First-principles data

## Nb2S (P4/nmm)
HSEsol results
density of states within about 0.2 eV of the Fermi level: 0.460 states/eV per atom

## CaSr$_{3}$S$_{2}$O$_{2}$ (Cmmm)
DFT-r2SCAN results
hole mass (harmonic mean over directions): 0.906 m_e
highest zone-centre vibration of the computed cell: 336.9 cm⁻¹

## NbTaAsN (Pmm2)
PBEsol+DMFT results
largest lasting moment of a d shell in the paramagnet: 0.048 μB
largest instantaneous moment of a d shell: 1.718 μB
mass enhancement of the quasiparticles: 1.048

## Ga$_{5}$AlN$_{3}$P$_{3}$ (Cm)
BEEF-vdW results
volume: 16.2 Å³ per atom

## ZnCuMg$_{4}$ (I422)
DFT-HSE06 results
remark: doubtful
density of states within about 0.2 eV of the Fermi level: 0.263 states/eV per atom

## Y$_{4}$AsS$_{3}$ (I4/mmm)
DFT-r2SCAN results
density of states within about 0.2 eV of the Fermi level: 0.393 states/eV per atom

## InNi$_{3}$ (P6$_{3}$/mmc)
PBEsol+DMFT results
largest lasting moment of a d shell in the paramagnet: 0.177 μB
largest instantaneous moment of a d shell: 1.002 μB
mass enhancement of the quasiparticles: 1.855

## ZnCdS$_{2}$ (I-42d)
DFT-r2SCAN results
energy of formation: -0.91 eV per atom

## PbCa$_{3}$S$_{4}$ (P4/mmm), at 8 gigapascals
DFT-r2SCAN results
remark: doubtful: two programs disagree under PBEsol
mean electronic relative permittivity: 7.441
long-wavelength refractive index (mean over directions): 2.728

## zinc-blende InSb (F-43m), at 1 GPa
B1WC results
calculated band gap: 0.46 eV
lab value: InSb (sphalerite, F-43m) at ambient pressure: band gap = 0.17 eV (300 K, direct)

## Nb$_{2}$CuSb$_{3}$ (P-4m2), [001] axis strained uniaxially by -1.5%
DFT-HSE06 results
calculated band gap: 0.00 eV

## SnCu$_{4}$SiS$_{6}$ (Cm), (001) biaxial strain, ε = -2.4%
DD-PBE0 results
calculated smallest direct gap: 1.226 eV
lab value: unstrained Cu2Sn0.5Si0.5S3 (alloy, Cc): band gap = 1.4 eV

## Bi$_{4}$As$_{2}$Se$_{3}$S (Cm)
DFT-PBEsol results
volume: 26.3 Å³ per atom

## NbTaN$_{2}$ (P-6), lattice fixed to that of TaWN$_{2}$
DFT (LDA) results
calculated band gap: 0.00 eV

## GaRhTiMg (F-43m)
DFT-r2SCAN results
hole mass (harmonic mean over directions): 0.873 m_e

## ZrBaN$_{2}$ (P4/nmm)
optPBE-vdW results
calculated smallest direct gap: 1.138 eV
lab value: smallest direct gap = 1.99 eV (298 K, diffuse reflectance)

## In$_{2}$Cu$_{2}$TeS$_{3}$ (C2)
DFT-HSE06 results
calculated band gap: 1.05 eV

## AlCuSeS (Cm)
DFT-r2SCAN results
mean distance from Se to its 4 nearest neighbours: 2.407 Å
mean distance from S to its 4 nearest neighbours: 2.315 Å

## Zr$_{2}$N (I4$_{1}$/amd), (001) biaxial strain, ε = +4.5%
PET-OMat-S (machine-learned potential) results
lowest optical phonon at the zone centre (negative if imaginary): 139.0 cm⁻¹

## Tl$_{2}$SCl$_{6}$ (Fm-3m)
DFT-PBEsol results
elastic constant C44: 12.27 GPa
Poisson's ratio (Hill average): 0.288
longitudinal speed of sound in a polycrystal: 2.630 km/s
transverse speed of sound in a polycrystal: 1.434 km/s
elastic Debye temperature: 163.5 K

## Sn$_{2}$Fe (P4/mmm)
DFT-r2SCAN results
density of states within about 0.4 eV of the Fermi level: 0.312 states/eV per atom
spin polarisation near the Fermi level: 11.59 %
highest zone-centre vibration of the computed cell: 199.3 cm⁻¹
largest spin moment on one atom: 2.351 μB
lab value: Sn2Fe (I4/mcm): ordered moment = 1.7 μB (for Fe, at 5 K)

## TiZrTe$_{4}$Br$_{4}$ (C2)
r2SCAN+rVV10 results
energy of formation: -1.09 eV per atom

## Pd$_{2}$Mn$_{3}$ (P4/mmm)
DFT-r2SCAN results
remark: not the ground state; doubtful: it relaxed to a cell whose proportions differ from the given one's by over 8%
energy of formation: -0.34 eV per atom

## Ti$_{4}$SeS (P-6m2)
DFT-r2SCAN results
energy of formation: -0.96 eV per atom

## Al$_{2}$Na$_{6}$AsP$_{3}$ (Cm)
DFT-r2SCAN results
calculated band gap: 1.83 eV

## CuSiO3 (Pmma), -1% biaxial strain in the (001) plane
HSE06+D3(BJ) results
remark: not the ground state
largest spin moment on one atom: 0.776 μB
energy relative to the unstrained cell: 1.386 meV/atom
mean in-plane stress, positive in tension: -1.986 GPa

## GaAl$_{3}$La$_{4}$O$_{12}$ (P-1)
DFT-PBEsol results
mean electron mass: 0.90 electron masses

## Al$_{4}$Ru$_{2}$Ti$_{3}$Sc$_{3}$ (I4/mmm)
rMS-RPBEl results
density of states within about 0.4 eV of the Fermi level: 0.752 states/eV per atom

## Pb$_{2}$Cd$_{4}$Se$_{5}$Te (P3m1), at 0.5 gigapascals
evGW0@r2SCAN results
calculated band gap: 1.22 eV

## SbSeI (P6$_{3}$mc)
DFT (LDA) results
volume: 30.6 Å³ per atom
lab value: SbSeI (Pnma): volume = 31.15 Å³/atom (diffraction)

## V$_{2}$LuErO$_{8}$ (I-4)
PET-OMat-S (machine-learned potential) results
remark: without LO-TO splitting
top optical phonon: 803 cm⁻¹

## Sc6AlN7 (Immm), -1.6% biaxial strain in the (001) plane
DFT-HSE06 results
calculated smallest direct gap: 1.377 eV
energy relative to the unstrained cell: 9.317 meV/atom
mean in-plane stress, positive in tension: -8.763 GPa